DFT results

When CaCO₃ in Pnma, no. 62 (on the lattice of PbCO3) is calculated with LDA, the calculated Eg (direct) is 3.892 eV. In the lab, Nb2O5 (C2/c) shows a volume of 11.91 Å³/atom (diffraction). When Nb2O5 in I4/mmm is calculated with PBEsol, the volume is 19.0 Å3/atom. When NaGaSeTe in P-6m2 is calculated with r2SCAN+D3(BJ), the density is 3.995 g/cm3, the mean NN distance is 2.635 Å, the cell parameter a is 4.113 Å, the c is 16.98 Å and the average Na-site bond length (4 nearest neighbors) is 2.952 Å. We ran PBE+D3(BJ) on ordered Ga₀.₅In₀.₅Sb in F-43m, no. 216 (remark: doubtful: it includes the strain energy of another functional's geometry) and found that its formation energy per atom is -0.05 eV/atom. When BiAlPd₂V₄ in Cm, no. 8 is calculated with r2SCAN+rVV10 (remark: doubtful: it includes the strain energy of another functional's geometry), the formation energy per atom is -0.03 eV/atom. We ran rev-vdW-DF2 on ZnPbNCl in P3m1, no. 156 (+3% biaxial strain in the (0001) plane) and found that its calculated E_gap is 1.27 eV. When Li₃Ge in Fm-3m, no. 225 is calculated with PBE, the volume is 15.6 Å3/atom. When GeWO₅ in Amm2, no. 38 is calculated with PET-OMAD-S (machine-learned potential), the bulk modulus K is 191 GPa. We ran MACE-MPA-0 (machine-learned potential) on LaRuBi₂O₆ in R3, no. 146 and found that its arithmetic mean of the Voigt and Reuss shear moduli is 17.03 GPa, its modulus of elasticity (Hill average) is 48.08 GPa, its stiffness matrix element C11 is 121.2 GPa, its stiffness matrix element C12 is 100.4 GPa, its stiffness matrix element C13 is 68.67 GPa and its stiffness matrix element C33 is 108.8 GPa. We ran MACE-MPA-0 (machine-learned potential) on AuPSn₂O₆ in Pmm2, no. 25 and found that its formation energy per atom is -1.12 eV/atom. We ran PBEsol on a two-dimensional (2D) nanosheet of SbAlSeTe₂ and found that its mean NN distance is 2.808 Å, its z_max − z_min of the atomic positions is 6.638 Å, its cell parameter a is 4.006 Å and its average Al-site bond length (6 nearest neighbors) is 2.750 Å. We ran r2SCAN on ordered Hf₀.₅Zr₀.₅TaSi₂ in Pmm2, no. 25 (+2% biaxial strain in the (001) plane, other dimensions held) and found that its DOS within ~0.2 eV of EF is 0.398 states/eV per atom and its average in-plane stress (tensile positive) is 6.775 GPa. When GeBi₂Sb₂Te₇ in P-3m1, no. 164 (+3% biaxial strain in the (0001) plane) is calculated with HSE06@PBE (remark: doubtful: the step to a band edge, which was taken from another method's bands, may not hold here), the calculated E_gap is 0.31 eV. When ZrHf₂Sr₃O₉ in P4/mmm, no. 123 (+1.5% biaxial strain in the (001) plane) is calculated with PBEsol (remark: doubtful), the directional harmonic mean hole mass ⟨1/mh*⟩⁻¹ is 1.257 m₀. We ran PBEsol on CuAu-ordered InAlAs2 in P-4m2 and found that its Debye characteristic temperature from elastic data is 293.6 K. We ran LDA on IrCo4Ni2 in Cm (+5.4% shear strain between [100] and [010]) and found that its calculated E_gap is 0.00 eV. When ordered In₀.₇₅Al₀.₂₅As in Amm2, no. 38 is calculated with PBE, the volume is 28.0 Å3/atom. We ran HSE03 on a two-dimensional (2D) nanosheet of Bi₂SSeTe (-1.5% biaxial strain in its plane) and found that its calculated Eg (direct) is 1.775 eV. When PtCo₂Mn₃Ge₆ in Cmmm, no. 65 is calculated with PET-OMat-S (machine-learned potential) (remark: without LO-TO splitting), the ω_max(Γ) is 338 cm^-1. We ran LAK on Au₂Hf in I4/mmm, no. 139 and found that its volume is 19.1 Å3/atom. We ran PET-MAD-S 1.6 (machine-learned potential) on TeSe2 in P43212 and found that its frequency of the lowest Γ-point optical mode (negative values denote imaginary frequencies) is 23.50 cm^-1. We ran PBE on Li2HfWO6 in R3 (+2.4% uniaxial strain along [0001]) and found that its cell parameter a is 5.172 Å, its c is 14.28 Å, its density is 7.114 g/cm3, its mean NN distance is 1.969 Å, its shortest bond length from Hf to its first coordination sphere is 2.013 Å and its first-shell Hf bond distance (max.) is 2.181 Å. When Au₂ZnSb₂ in I4/mmm, no. 139 is calculated with PBE, the DOS within ~0.2 eV of EF is 0.511 states/eV per atom. We ran r2SCAN on Ru₂Ge₃ in P-4c2, no. 116 and found that its electron effective mass m* is 2.01 m₀.